First-principles data

Mg2RuSn [P63/mmc] was studied in MACE-MPA-0 (machine-learned potential), where its frequency of the lowest Γ-point optical mode (negative values denote imaginary frequencies) equals 65.91 cm-1.
Within r2SCAN, the (100) surface plane of titanium cobalt nickel silicide (TiCo$_{2}$NiSi$_{2}$) [Pmn2$_{1}$] (5.4 Å thick film) is found to have a density of states within about 0.2 eV of the Fermi energy of 0.686 states/eV per atom.
Fe3Ni3Pd2 [Cmmm] was studied in PET-OMat-S (machine-learned potential), where its speed of sound (shear waves, polycrystal) equals 2.918 km s⁻¹ and its θ$_{D}$^el equals 418.5 K.
A (001) film of TaPt2 (about 8 Å thick ({11-20} on the underlying hexagonal axes), with Al for the outermost Ta) was studied in r2SCAN, where its density of states within about 0.2 eV of the Fermi energy equals 0.541 states/eV per atom.
Within PBEsol+DMFT, CoFeMn₃Ge₃ [P6₃22] is found to have a calculated band gap of 0.00 eV.
V$_{\mathrm{Ge}}^{×}$ in Ba$_{2}$Bi$_{5}$Ge [I4mm] (32 atoms/cell) was studied in r2SCAN (remark: doubtful: the cells may differ in a second way, such as a distortion that only some of them made, so their differences needn't come from the stated change), where its density of states within about 0.4 eV of the Fermi energy equals 0.471 states/eV per atom.
Within PBEsol, Li$_{\mathrm{Si}}$ in β-Lu$_{2}$O$_{7}$Si$_{2}$ (substituted fraction x = 1/6) is found to have a total spin moment per cell of 3 Bohr magnetons and a largest local spin magnetic moment μ$_{spin}$ of 0.514 Bohr magnetons.
Within HSE06, the (110) surface plane of Fe-Co-Al compound FeCo$_{2}$Al$_{3}$ [P4/mmm] (6.0 Å thick film) is found to have a density of states within about 0.2 eV of the Fermi energy of 0.244 states/eV per atom, a near-E$_{F}$ spin polarization of 22.44 % and a largest local spin magnetic moment μ$_{spin}$ of 2.830 Bohr magnetons.
Within r2SCAN, Ca3Cu2Al7 [C2/m] is found to have a shortest interatomic contact of 2.517 angstrom.
stannite Cu$_{2}$GeSe$_{4}$Zn was studied in r2SCAN, where its volume per atom equals 21.8 Å^3/atom. In experiments on it, the volume is 21.73 Å³/atom (diffraction).
Within r2SCAN, Co$_{\mathrm{Pt}}$ in Mg-Pt-In compound Mg$_{6}$PtIn$_{2}$ [P31m] (substituted fraction x = 1/6) is found to have a density of states within about 0.4 eV of the Fermi energy of 0.355 states/eV per atom.
The (11$\bar{2}$0) surface plane of Ni-Cu-Sn compound NiCuSn$_{2}$ [P$\bar{3}$m1] (8.0 Å thick film) was studied in PBEsol, where its work function φ equals 4.61 eV.
Ag$_{2}$Cr$_{2}$S$_{6}$Si [C2/m] was studied in PBEsol (remark: not the ground state; without LO-TO splitting), where its highest Γ-point phonon frequency equals 436 cm-1.
Within PBEsol, a neutral W vacancy (next to 8 W) in TiW7 [Im-3m] (32-atom cell) is found to have a density of states within about 0.4 eV of the Fermi energy of 0.594 states/eV per atom.
A (001) film of Zr3Sn (about 10 Å thick, with Al for the outermost Sn) was studied in HSE06, where its calculated band gap equals 0.00 eV.
Within r2SCAN, the (010) Al$_{2}$GaHf$_{3}$NiPd$_{2}$ surface [Amm2] (6.1 Å thick film) is found to have a surface energy of 2.15 J/m2.
Within r2SCAN, the (0001) surface plane of titanium bismuth nitride (Ti$_{6}$Bi$_{2}$N) [P$\bar{3}$m1] (4.8 Å thick film) is found to have a density of states within about 0.2 eV of the Fermi energy of 1.302 states/eV per atom.
FeCo7Pd4 [P3m1] was studied in LDA, where its density of states within about 0.4 eV of the Fermi energy equals 1.216 states/eV per atom, its near-E$_{F}$ spin polarization equals -41.57 % and its largest local spin magnetic moment μ$_{spin}$ equals 2.377 Bohr magnetons.
Within optPBE-vdW, v$_{\mathrm{Te}}^{×}$ in ordered In$_{0.5}$Ga$_{0.5}$Se$_{0.75}$Te$_{0.25}$ [Cm] (pure-element reservoirs, 48-atom supercell) (remark: doubtful: it includes the strain energy of another functional's geometry) is found to have a formation energy E$_{f}$ of 1.60 eV.
Within HISS, the (10-10) surface of CdSn3Se4 [R-3m] (3.6 Å film) is found to have an ionization potential of 5.23 eV.
The (110) surface plane of Sr-Ag-Bi compound SrAgBi [F$\bar{4}$3m] (12.5 Å thick film) was studied in r²SCAN+D3(BJ), where its ionization potential equals 3.63 eV.
Within EAM (force field), the Co-Ni-Al compound Co$_{2}$NiAl$_{4}$ [R3m] is found to have a C$_{44}$ of 74.35 GPa, a Poisson's ratio (Voigt–Reuss–Hill average) of 0.342, a v$_{L}$ (polycrystal) of 5.959 km s⁻¹, a speed of sound (shear waves, polycrystal) of 2.919 km s⁻¹ and a θ$_{D}$^el of 414.8 K.
Within PBEsol, Zn$_{\mathrm{Cd}}$ (site 3 of 3) in lead cadmium sulfide (PbCdS$_{2}$) [P1] (substituted fraction x = 1/6) is found to have a substitution energy E$_{sub}$ of 0.21 eV.
A neutral Te vacancy (site 2 of 4) in Ge3STe2 [P1] (48-atom cell) was studied in PBEsol, where its average outward relaxation of the first-neighbor shell around the defect equals -0.744 angstrom and its max. displacement of host atoms equals 3.316 angstrom.